inverse perovskite Ba3SiO: theory against experiment

### Lattice thermal conductivity at 300 K
| source | value | notes |
|---|---|---|
| r2SCAN+rVV10 | 1.5 W/(m K) | calculated |
| Boltzmann equation in r2SCAN+rVV10 | 1.47 W/(m K) | calculated |
| Boltzmann equation in PET-MAD, on a structure that the potential relaxed and DFT didn't, by the Boltzmann equation in a learned potential | 1.29 W/(m K) | calculated |
| Slack's formula on r2SCAN+rVV10's elastic constants | 1.9 W/(m K) | calculated |
| Boltzmann equation in r2SCAN | 1.38 W/(m K) | calculated |
| experiment | 1 W/(m K) | thermal conductivity, polycrystal, 87% dense, 300 K, less the electrons' part, laser flash |

### Band gap
| source | value | notes |
|---|---|---|
| PBEsol | 0.22 eV | calculated |
| SG4 | 0.28 eV | calculated |
| HSE06 | 0.67 eV | calculated |
| r2SCAN+rVV10 | 0.42 eV | calculated |
| HISS | 0.80 eV | calculated |
| r2SCAN | 0.50 eV | calculated |
| PBE | 0.37 eV | calculated |
| DD-r2SCANH with spin-orbit coupling | 0.67 eV | calculated |
| experiment | 0.62 eV | orthorhombic inverse perovskite, ceramic, 300 K, diffuse reflectance |